Computed values

LiNbO3-type ZnSnO₃, +1.2% uniaxial strain along [1-100] by r2SCAN -> hole mass (harmonic mean over directions) 2.478 m_e, energy relative to the unstrained cell 1.132 meV/atom, uniaxial stress, positive in tension 2.794 GPa
CuTlS2 (space group P-4m2) by PBEsol+D3(BJ) -> volume 21 Å³/atom [measured: CuTlS2 (I-42d): volume = 21.87 Å³/atom (diffraction)]
RuCo₆Ag₃ (space group P3m1, #156), +1.2% uniaxial strain along [1-100] by MACE-MPA-0 (machine-learned potential) -> volume 14 Å³/atom
Ge₂HCl₅ (space group P2₁/c, #14) by r2SCAN+D3(BJ) -> volume 27 Å³/atom
CaPtGe₂ (space group R3̄m, #166) by MACE-MPA-0 (machine-learned potential) -> elastic constant C44 29.02 GPa, Poisson's ratio (Hill average) 0.366, longitudinal speed of sound in a polycrystal 3.428 km/s, transverse speed of sound in a polycrystal 1.574 km/s, elastic Debye temperature 192.9 K
CoGe₂ (space group P4₂/mnm, #136), +2% biaxial strain in the (001) plane by r2SCAN -> density of states within about 0.2 eV of the Fermi level 0.496 states/eV per atom, energy relative to the unstrained cell 7.773 meV/atom, mean in-plane stress, positive in tension 3.800 GPa
Ga₄Al₃P₄As₃ (space group Imm2, #44) by PET-OMat-S (machine-learned potential) -> elastic Debye temperature 397.6 K
Na₂H₄InO₄Cl (space group P4/nmm, #129) by r2SCAN -> volume 13 Å³/atom
Co₂Ag₃Al₃ (space group P4/mmm, #123), at 7.5 GPa by PBEsol+SOC -> magnetic moment 0.1 μB/atom
chalcopyrite CdGeP₂ (space group I4̄2d, #122), +4.5% biaxial strain in the (001) plane by GLLB-SC -> calculated band gap 1.1 eV [measured: unstrained CdGeP2 (I-42d): band gap = 1.8 eV (0 K)]
LaPdGeN (space group P4/nmm, #129) by PET-OMat-S (machine-learned potential) -> formation energy -1.0 eV/atom
YbZnSbF (space group P4/nmm, #129) by r2SCAN -> volume 19 Å³/atom
NbRu₃ (space group P6₃/mmc, #194) by PBEsol -> density of states within about 0.2 eV of the Fermi level 1.347 states/eV per atom, shear modulus (Hill average) 98.69 GPa, Young's modulus (Hill average) 266.2 GPa, elastic constant C11 395.7 GPa, elastic constant C12 260.1 GPa, elastic constant C13 209.2 GPa
AuCl₃ (space group P2₁/c, #14) by rev-vdW-DF2 -> lattice constant a 6.423 Å, lattice constant b 10.96 Å, lattice constant c 6.439 Å, density 4.858 g/cm³, mean distance to the nearest neighbour 2.301 Å, β of the conventional cell 113.9 ° [measured: a = 6.57, b = 11.04, c = 6.44 Å (X-ray cell quoted from Acta Cryst. 11, on the paper's own axes), density = 4.7 g/cm³ (monoclinic, 298 K)]
ordered Ag₂Si₀.₅Ge₀.₅S₃ (space group P1, #1) by r2SCAN -> calculated band gap 1.3 eV
Zr₆RuC (space group P1̄, #2) by r2SCAN -> volume 20 Å³/atom